## GaCo₂Mg₃ in P4/mmm, no. 123
r²SCAN results
remark: doubtful: it relaxed to a cell whose proportions differ from the given one's by over 8%
atomic volume: 16.1 Å^3/atom

## SnGe₃Si₆ in I4̄m2, no. 119
PBEsol results
atomic volume: 22.0 Å^3/atom

## AlGaAsSb in P3m1, no. 156, -1.2% biaxial strain in the (0001) plane
r2SCAN+D4 results
atomic volume: 25.1 Å^3/atom

## Lu2C3N6 in R32, +2.25% biaxial strain in the (10-10) plane
AM05 results
atomic volume: 15.4 Å^3/atom
lab value: unstrained Lu2C3N6 (R32): volume 15.16 Å³/atom (293 K, diffraction)